## ZnHgSeS (space group R3m)
DFT-r2SCAN results
volume: 24.2 Å³ per atom

## CsAsS₃ (space group Immm)
r²SCAN+rVV10 results
volume: 30.2 Å³ per atom

## CdCu₂GeO₄ (space group I4̄2m)
r²SCAN+rVV10 results
volume: 12.5 Å³ per atom

## Th₄Al₃Y₁₀N₁₂ (space group P3̄m1)
DFT-r2SCAN results
volume: 16.7 Å³ per atom

## AuTi₂B (space group Cmcm)
DFT-r2SCAN results
volume: 13.7 Å³ per atom

## OsRe₄Ta₄Ti (space group R3̄m)
DFT-r2SCAN results
volume: 15.9 Å³ per atom

## Y₅Sb₄ (space group Cmce)
DFT-r2SCAN results
volume: 28.4 Å³ per atom

## Cu2MoO4 (space group P4/nbm)
DFT-HSE06 results
volume: 19.2 Å³ per atom

## Ta₂₀C₁₉ (space group C2/m)
DFT-r2SCAN results
volume: 11.3 Å³ per atom

## PtSeO₃ (space group C2/m)
r²SCAN+rVV10 results
volume: 14.1 Å³ per atom

## Hg₃Te₂Se (space group C2)
r²SCAN+rVV10 results
volume: 29.4 Å³ per atom

## AlBiB₂O₆ (space group C2/c)
DFT-r2SCAN results
volume: 9.1 Å³ per atom

## lithium zirconate (Li₂ZrO₃) (space group Fddd)
DFT-r2SCAN results
volume: 10.1 Å³ per atom

## Ti₃Co₉Si₁₆B₂O₅₀ (space group P1)
r²SCAN+U+rVV10 results
volume: 16.2 Å³ per atom

## Nb3Ge (space group P4/mmm)
DFT-r2SCAN results
volume: 17.6 Å³ per atom
experimental value: Nb3Ge (Pm-3n): volume 17.25 Å³/atom (diffraction)

## Y3Al4Si5 (space group R-3m)
DFT-r2SCAN results
volume: 20.9 Å³ per atom

## Cs₃KLi₂P₂O₈ (space group P2₁/m)
DFT-r2SCAN results
volume: 17.0 Å³ per atom

## HfCaRb₂O₄ (space group Pbcm)
r²SCAN+rVV10 results
volume: 15.7 Å³ per atom

## Mg₃BaKAs₃ (space group P4/nmm)
r²SCAN+rVV10 results
volume: 25.8 Å³ per atom

## Ti₆BiS₁₃Br (space group R3)
HSE06+D3 results
volume: 21.5 Å³ per atom

## InTi₂N (space group P3̄m1)
DFT-r2SCAN results
volume: 14.5 Å³ per atom

## molybdenum monocarbide (MoC) (space group I4₁md)
DFT (LDA) results
volume: 10.0 Å³ per atom

## CuMgLa (space group P6̄2m)
DFT-r2SCAN results
volume: 23.9 Å³ per atom

## MoCa₂O₄ (space group Pbam)
DFT-HSE06 results
volume: 12.6 Å³ per atom

## Hg2Mo3I7Cl (space group P-1)
r²SCAN+rVV10 results
volume: 33.5 Å³ per atom

## Ta₄S (space group P4/nmm)
optB88-vdW results
volume: 17.7 Å³ per atom

## MgTe₂O₅ (space group Pbcn)
DFT-r2SCAN results
volume: 14.6 Å³ per atom
experimental value: volume 14.44 Å³/atom (295 K, diffraction)

## Rh₄GeAs₃ (space group Pm)
DFT-r2SCAN results
volume: 15.4 Å³ per atom

## SrB₂S₄ (space group P4/nbm)
DFT-r2SCAN results
volume: 19.6 Å³ per atom
experimental value: SrB2S4 (R-3): volume 21.93 Å³/atom (diffraction)

## ZrHf₂InRb₃CsSbO₁₂ (space group P1)
DFT-PBEsol results
volume: 17.1 Å³ per atom

## Pd₁₅Se₂ (space group P4̄m2)
r²SCAN+rVV10 results
volume: 16.1 Å³ per atom

## WIn₆O₁₂ (space group R3̄)
DFT-r2SCAN results
volume: 12.3 Å³ per atom
experimental value: volume 12.19 Å³/atom (diffraction)